Computed values

Task: estimate the optB88-vdW result for trigonal Se (space group P3_121) (remark: doubtful: it relaxed to a cell whose proportions differ from the given one's by over 8%).
Answer: shear modulus (Hill average) 14.86 GPa, Young's modulus (Hill average) 37.04 GPa, elastic constant C11 30.08 GPa, elastic constant C12 9.86 GPa and elastic constant C13 23.50 GPa
In experiments on it, the shear modulus is 6.6 GPa (trigonal gray, polycrystal), the Young's modulus is 24 GPa, the C11 is 18.7 GPa (hexagonal, single crystal, 300 K), the C12 is 7.1 GPa (hexagonal, single crystal, 300 K) and the C13 is 20.2 GPa (at room temperature, on a single crystal).

Task: estimate the LAK result for alpha-quartz O2Si (+0.5% (0001) biaxial strain).
Answer: volume 12.6 Å³/atom
Experimentally, unstrained O2Si (P3221) has a volume of 12.56 Å³/atom (298 K, diffraction).

Task: estimate the GGA-PBEsol result for a sheet of Pt2SSe3 (on the lattice of Ge2SSe3).
Answer: mean distance to the nearest neighbour 2.418 Å, height between the outermost atoms 2.831 Å and mean distance from the Pt site to its 6 nearest neighbours 2.446 Å

Q: What does PBEsol+D3(BJ) give for ordered In0.5Al0.5Sb (space group P3m1) (+2% axial strain in the [11-20] direction) (remark: doubtful: the gap is so narrow that the bands may be inverted)?
A: The hole mass (harmonic mean over directions) is 0.053 m_e.

Task: estimate the PBE+U result for GdNiSi3 (space group P2/m).
Answer: volume 16.7 Å³/atom

Q: What does PET-MAD-S 1.6 (machine-learned potential) give for sylvanite AgAuTe4 (under biaxial strain of -4.5% in the (100) plane, other dimensions fixed)?
A: The energy relative to the unstrained cell is 58.77 meV/atom and the mean in-plane stress, positive in tension is -1.547 GPa.

Q: What does SevenNet-l3i5 (machine-learned potential) give for Cs2NaCoF6 (space group R-3m)?
A: The volume is 17.3 Å³/atom.

Q: What does r²SCAN give for WMoN2 (space group P3m1) (+1.2% biaxial strain in the (0001) plane)?
A: The density of states within about 0.4 eV of the Fermi level is 0.685 states/eV per atom.